- K3TaSe4 (I-43m): an independent-particle absorption spectrum (r²SCAN+rVV10, shifted to HSE06's gap) refractive-index anisotropy at 589 nm 0.000, real refractive index (589 nm) 2.32, computed optical absorption edge minus bandgap 0.00 eV
- CaMoO3 (Pnma): PBEsol average volume per atom 11.6 Å³/atom [lab value: volume 11.84 Å³/atom (diffraction)]
- LaMo2Si2B (P4/mmm): r2SCAN net spin moment 0.00 μB per atom
- LiSrIBr2 (P63/mmc): a symmetry test for piezoelectricity maximum energy harvesting figure of merit e31,f²/ε 0.0 GPa, piezoelectric d coefficient for hydrostatic loading 0.0 pC/N, max. piezoelectric shear coefficient d_shear 0.0 pC/N, maximum thickness-shear mode (TSM) coupling k² 0.0 %